Calculated properties

SiGe [P-3m1] by PBEsol → volume 21.4 Å³/atom
NbPtSi2 [P4/mmm] by PET-OMat-S (machine-learned potential) → bulk modulus 181 GPa
Ti-W-Al compound TiWAl6 [No. 12], +1.5% strain applied along the [010] axis by r2SCAN → density of states within about 0.2 eV of the Fermi level 0.207 states/eV per atom, energy relative to the unstrained cell 2.066 meV/atom, uniaxial stress, positive in tension 2.949 GPa
SrBaTi2O6 [P4/mmm] by LDA → computed smallest direct gap 2.009 eV; vs experiment: SrBaTi2O6 (alloy, Pm-3m): smallest direct gap 3.96 eV (film, optical transmittance)
In3N2As [No. 156] by SevenNet-l3i5 (machine-learned potential) → volume 19.7 Å³/atom
Co2NBr [No. 156] by r2SCAN → density of states within about 0.2 eV of the Fermi level 0.469 states/eV per atom, mean Fermi velocity 2.274 10⁵ m/s, spin polarisation near the Fermi level 82.68 %, largest spin moment on one atom 1.972 μB
HfW2N3 (hafnium tungsten nitride) [No. 164], P = 16 GPa by PBE → density of states within about 0.2 eV of the Fermi level 0.395 states/eV per atom
Li2NiW2O8 [P-1], -1.5% biaxial strain in the (010) plane by HSE06 → net moment 0.15 μB/atom
Na-Pt-In-Pb compound NaPtInPb [No. 216] by SCAN → density of states within about 0.2 eV of the Fermi level 0.298 states/eV per atom, mean Fermi velocity 9.089 10⁵ m/s
WMo3S7Te [P3m1], +1% biaxial strain in the (0001) plane by PBE+D3(BJ) → volume 18.4 Å³/atom
K6CSe [No. 187] by PET-MAD-S 1.6 (machine-learned potential) (remark: without LO-TO splitting) → top optical phonon 211 cm-1
Ru-Cu-Al compound RuCuAl4 [No. 97] by PBE → lattice constant a 5.992 Å, lattice constant c 5.171 Å, density 4.875 g/cm³, mean distance to the nearest neighbour 2.566 Å
NbMoSe3Te, two-dimensional crystal by optB88-vdW → density of states within about 0.2 eV of the Fermi level 0.683 states/eV per atom
Co-Pt-Al compound Co2PtAl4 [No. 8] by PBEsol → density of states within about 0.2 eV of the Fermi level 0.547 states/eV per atom, spin polarisation near the Fermi level -15.87 %, largest spin moment on one atom 0.440 μB
NbTi2W3N6 (niobium titanium tungsten nitride) [No. 156] by SCAN → density of states within about 0.4 eV of the Fermi level 0.388 states/eV per atom
L10 NiPt by MEAM (force field) → energy relative to the P2 structure -36.40 meV/atom
rhombohedral Sb, P = 3 GPa by PBEsol (remark: doubtful) → density of states within about 0.2 eV of the Fermi level 0.143 states/eV per atom
Ga4As3Bi [No. 25] by GFN1-xTB (tight binding) → lowest optical phonon at the zone centre (negative if imaginary) 17.97 cm⁻¹
BaSrZr2O6 (barium strontium zirconium oxide) [No. 225] by LDA → volume 14.1 Å³/atom
Ca2CuSbO4 [No. 123] by r2SCAN+D3(BJ) (remark: doubtful: it includes the strain energy of another functional's geometry) → energy of formation -1.92 eV/atom
Sc2TaNbO8 (scandium tantalum niobium oxide) [No. 3] by PBE → computed smallest direct gap 3.702 eV
In3GaTe2Se2 [No. 22], ε_biax = +0.75% in the (010) plane by PBE → volume 30.7 Å³/atom
Ag-Cu-Sn compound AgCuSn2 [No. 51] by RPBE → energy of formation 0.04 eV/atom
WC-type TaC by PBE → energy of formation -0.23 eV/atom; vs experiment: TaC (Fm-3m): formation enthalpy -34 kcal/mol (298 K)